Simulation summary

Ag1 Ba1 O4 P1 [No. 113] by DFT (PBEsol) => electron effective mass 0.54 m0
Ba2 Hg1 P2 [No. 36] by DFT (r2SCAN) => harmonic mean of the directional hole effective masses 0.312 m0
Fe1 Ni5 [No. 123] by EV93 => net magnetization 0.97 Bohr magnetons per atom
Cl6 K1 Na1 Pu1 [No. 8] by DFT (r2SCAN) => computed band-gap energy 0.87 eV
CaS₂C₂O₆H₆ [No. 148] by r²SCAN+D3(BJ) (remark: doubtful: it includes the strain energy of another functional's geometry) => ΔEf -1.15 eV atom⁻¹
Pb3 Ru7 [No. 12] by DFT (PBEsol) => ΔEf 0.60 eV atom⁻¹
Ge1 Se2 [No. 122], P = 6 GPa by DFT (PBEsol) => harmonic mean of the directional hole effective masses 0.245 m0
SrAgGe3 [I4mm] by DFT (PBEsol) => lowest zone-center optical phonon frequency (negative if imaginary) 72.02 cm^-1
beta-KrF₂, P = 3 GPa by r²SCAN+D3(BJ) => cell volume per atom 17.3 Å³/atom
S2 Se1 Te1 Zn4 [No. 6] by DFT (PBEsol) => electron effective mass 0.14 m0
As2 Ga3 In1 N2 [No. 6] by DFT (r2SCAN) => first-shell ⟨d⟩ at the In site 2.175 Å
Hf1 S8 Ti1 Zr2 [No. 5] by optB88-vdW => ΔEf -1.82 eV atom⁻¹
Pb2KCuS2F2 [P-4m2], on the lattice of Pb2AgCuS2F2 by hybrid DFT (HSE06) => computed Eg (direct) 2.935 eV
W4IrRhAl6 [P-3m1] by MVS => density of states within about 0.4 eV of the Fermi energy 0.360 states/eV per atom
As1 B4 P3 [No. 156] by r²SCANh => computed band-gap energy 1.63 eV
Hf2 Ni3 Si4 [No. 164] by DFT (r2SCAN) => cell volume per atom 15.1 Å³/atom
Au3 Cu1 [No. 59] by HISS => cell volume per atom 16.3 Å³/atom; vs expt.: Au3 Cu1 (Pm-3m): volume = 17.07 Å³/atom (diffraction)
Ga4AlN2Sb3 [R3m] by r²SCAN+D4 => cell volume per atom 20.9 Å³/atom
double perovskite Ca₂LaTaO₆ by hybrid DFT (HSE06) => computed Eg (direct) 5.636 eV
CrB-type NbB [Cmcm], +1% uniaxial strain along [100] by DFT (PBEsol) => cell volume per atom 11.3 Å³/atom; vs expt.: unstrained NbB (Cmcm): volume = 11.39 Å³/atom (diffraction)
Ba2 Cu1 Pt1 [No. 160], (0001) plane strained biaxially by -2.25% by DFT (LDA) => cell volume per atom 32.3 Å³/atom
Cu5 Pd1 V2 [No. 115] by DFT (LDA) => ΔEf 0.09 eV atom⁻¹
Ba2 Ni3 P8 Pd1 [No. 115] by DFT (r2SCAN) => ΔEf -0.75 eV atom⁻¹
Ba1 Mn1 Ni1 P2 [No. 119], [001]–[100] shear strain: +1.5% by vdW-DF2 => density of states within about 0.2 eV of the Fermi energy 0.660 states/eV per atom, strain energy per atom 0.500 meV/atom, stress in shear 0.533 GPa
Ba2 Cl6 Sr1 [No. 189] by SevenNet-l3i5 (machine-learned potential) => ΔEf -2.56 eV atom⁻¹
Br4 C6 O6 Ru2 [No. 12], P = 2 GPa by evGW0@r²SCAN => computed band-gap energy 4.93 eV
Sr3Ru2O7 [I4/mmm] by DFT (PBEsol) (remark: doubtful: two programs disagree under PBEsol) => largest atomic spin magnetic moment 1.166 μB
Al1 Co5 Si4 [No. 123] by DFT (r2SCAN) (remark: doubtful) => spin polarisation near the Fermi level 43.27 %
NiNb2O6 [P42/mnm] by DFT (PBEsol) => net magnetization 0.22 Bohr magnetons per atom
Sc3As4 [I-43d] by BLYP => density of states within about 0.4 eV of the Fermi energy 0.635 states/eV per atom
Cd2 Mg1 Te4 Zn1 [No. 160] by DFT (r2SCAN) => electron effective mass 0.13 m0
Pt4 S6 Se4 Ta1 [No. 156] by hybrid DFT (HSE06) => density of states within about 0.4 eV of the Fermi energy 0.116 states/eV per atom